Computed values

Q: What does r²SCAN give for orthorhombic VTaTiN3 (Imm2, orthorhombic)?
A: The electronic density of states near the Fermi level (within about 0.2 eV) is 0.539 states/eV per atom.

Task: estimate the HSE06@PBE result for H2CdO2 (P-3m1) (-0.8% biaxial strain in the (0001) plane).
Answer: calculated band gap Eg 3.26 eV
When H2CdO2 (P-3m1) is measured, the band gap is 4.45 eV (nanostructure, 40 nm, optical absorption).